Computed values

Task: estimate the PBEsol+DMFT result for ordered YTa0.5Nb0.5Si (#115).
Answer: computed band gap Eg 0.00 eV

Task: estimate the PBEsol+DMFT result for FePt6Hg (#123) (on the lattice of FePt6Zn).
Answer: computed band gap Eg 0.00 eV

Q: What does HSE06 hybrid DFT give for Zn2PbSe4 (#82)?
A: The computed band gap Eg is 0.86 eV.

Q: What does r2SCAN meta-GGA give for NaTaF6 (sodium hexafluorotantalate) (#225) (+3% biaxial strain in the (111) plane, other dimensions held)?
A: The computed band gap Eg is 6.98 eV.

Q: What does HSE06 hybrid DFT give for Pb3Zn4S3Te4 (R3m)?
A: The computed band gap Eg is 0.00 eV.

In experiments on Cu2SiS3 (Cc) at ambient pressure, the band gap is 2.56 eV (powder).
Task: estimate the PBEsol+D3(BJ) result for monoclinic Cu2SiS3 (at 10 GPa).
Answer: computed band gap Eg 1.51 eV

Task: estimate the r2SCAN-L result for Sr2CdO2I2 (#12) (on the lattice of Sr2ZnO2I2).
Answer: computed band gap Eg 3.53 eV

Q: What does HSE06 hybrid DFT give for Nb7Co6 (R-3m)?
A: The computed band gap Eg is 0.00 eV.